Computed values

MACE-MPA-0 (machine-learned potential) run on LaTiNO2 (space group Pmma) finished: formation energy per atom = -2.79 eV per atom
DFT (PBE) run on ordered Mg0.5Zn0.5O (space group R3m), (0001)-plane biaxial strain: +3%, cell clamped out of plane (remark: without LO-TO splitting) finished: highest-frequency Γ mode without LO–TO splitting = 496 1/cm
DFT (PBE) run on Pb2CdS3 (space group P-3m1) finished: m_h* (harmonic average over directions) = 0.489 m₀, Voigt–Reuss–Hill shear modulus = 22.34 GPa, VRH Young's modulus = 59.46 GPa, elastic modulus C11 = 85.35 GPa, elastic modulus C12 = 46.90 GPa
DFT (PBEsol) run on CeAuSn (space group P6_3mc), uniaxially strained by -1% along [0001] finished: average volume per atom = 23.8 Å³ per atom; vs experiment: unstrained CeAuSn (P63mc): volume = 24.89 Å³/atom (diffraction)
DFT (PBEsol) run on ordered Ga0.5Al0.5P (space group R3m), biaxially strained by -2.4% in the (0001) plane finished: lattice strain Δd/d_0 of the (0001) planes = 1.278 %
DFT (PBE) run on Mg3Cd2O5 (space group I4/mmm), +1.2% biaxial strain in the (100) plane finished: calculated band gap E_g = 0.79 eV
HSE06@PBE run on Cd3ZnS4 (space group Cm) finished: calculated minimum vertical band gap = 2.218 eV
HSE06@PBE run on cristobalite-type BAsO4, (001)-plane biaxial strain: +3%, cell clamped out of plane finished: calculated minimum vertical band gap = 6.676 eV
PET-OMAD-S (machine-learned potential) run on TaW2MoP4 (space group Cm), +1.6% biaxial strain in the (001) plane finished: average volume per atom = 14.7 Å³ per atom
DFT (PBE) run on ordered Hf0.5Ti0.5O2 (space group P-4m2), at the lattice parameters of HfZrO4 finished: calculated minimum vertical band gap = 2.241 eV
DFT (PBEsol) run on ordered PtSSe0.25Te0.75 (space group R3m) finished: calculated density = 7.910 g cm⁻³, ⟨d_NN⟩ = 2.458 Å, lattice parameter a = 7.346 Å, c-axis lattice parameter = 18.47 Å, mean first-shell distance at the Pt site = 2.485 Å
SevenNet-0 (machine-learned potential) run on LuCoMnSi2 (space group I-4m2) finished: Voigt–Reuss–Hill shear modulus = 53.34 GPa, VRH Young's modulus = 142.6 GPa, elastic modulus C11 = 198.3 GPa, elastic modulus C12 = 114.3 GPa, elastic modulus C13 = 120.9 GPa, elastic modulus C33 = 202.3 GPa
DFT (LDA) run on CuPdNiGa (space group F-43m), at 5 GPa finished: density of states within about 0.2 eV of the Fermi energy = 0.494 states/eV per atom, average v_F = 5.881 10⁵ m/s
optB88-vdW run on FeCoPt2 (space group Cmmm) (remark: doubtful: it includes the strain energy of another functional's geometry) finished: formation energy per atom = -0.12 eV per atom
DFT (PBEsol) run on TiTaRuCo (space group P4mm) finished: density of states within about 0.2 eV of the Fermi energy = 0.790 states/eV per atom, average v_F = 2.920 10⁵ m/s, spin polarisation in the vicinity of the Fermi level = 15.96 %, maximum local spin moment = 1.210 μ_B
DFT (PBEsol) run on CsInO2 (space group P63/mmc), at 4 GPa finished: calculated minimum vertical band gap = 2.280 eV
DFT (LDA) run on ordered GeS0.5Te0.5 (space group Cm), biaxially strained by -1.5% in the (100) plane finished: average volume per atom = 21.9 Å³ per atom
r2SCAN+rVV10 run on HfSnS3Se (space group P3m1), ε = +2.4% along [1-100], all other strain components zero finished: m_h* (harmonic average over directions) = 0.348 m₀
PET-OMAD-S (machine-learned potential) run on Cd2STe (space group P3m1), +1.5% biaxial strain in the (0001) plane finished: softest optical mode frequency at q = 0 (negative if unstable) = 32.12 1/cm
r2SCAN+rVV10 run on Sb3As (space group R-3m), biaxially strained by +3% in the (0001) plane finished: calculated band gap E_g = 0.00 eV
PBE+D3(BJ) run on TiCl3 (space group P-31m) finished: magnetization M = 0.25 μB per atom
rev-vdW-DF2 run on WMoO6 (space group Pm) finished: average volume per atom = 12.7 Å³ per atom
PBE0@PBE run on ordered In0.5Al0.5P0.5As0.5 (space group P3m1) finished: calculated band gap E_g = 2.62 eV
DFT (PBEsol) run on NbW2PdSi5 (space group Cm) finished: formation energy per atom = -0.35 eV per atom
PET-OMat-S (machine-learned potential) run on MoTe2, 2D slab, both in-plane lattice constants changed by +2% finished: softest optical mode frequency at q = 0 (negative if unstable) = 113.2 1/cm
DFT (PBEsol) run on Ba2InSbO6 (space group P4/mmm) finished: average volume per atom = 14.4 Å³ per atom
revPBE+D3(BJ) run on K5AgSe3 (space group P-62m) finished: formation energy per atom = -0.84 eV per atom
LDA+U run on HgPbF6 (space group P4/mmm) finished: density of states within about 0.2 eV of the Fermi energy = 0.132 states/eV per atom
DFT (PBEsol) run on Hf3Mo2WC3N3 (space group P31m), +1% biaxial strain in the (0001) plane finished: lattice strain Δd/d_0 of the (0001) planes = -0.297 %
DFT (PBE) run on Mo6NiTe8 (space group R-3) finished: density of states within about 0.4 eV of the Fermi energy = 0.670 states/eV per atom
DFT (r2SCAN) run on ordered Cd0.75Zn0.25Se (space group Pm), uniaxially strained by +1.6% along [100] finished: maximum first-shell Zn–neighbour separation r_max = 2.517 Å, average strain perpendicular to the loading direction = -0.482 %
DFT (PBEsol) run on BeVMn (space group Ama2), biaxially strained by +1% in the (001) plane finished: lattice parameter a = 7.348 Å, unit-cell edge length b = 7.758 Å, c-axis lattice parameter = 4.441 Å, calculated density = 6.029 g cm⁻³, ⟨d_NN⟩ = 2.319 Å, minimum first-shell distance around Mn = 2.198 Å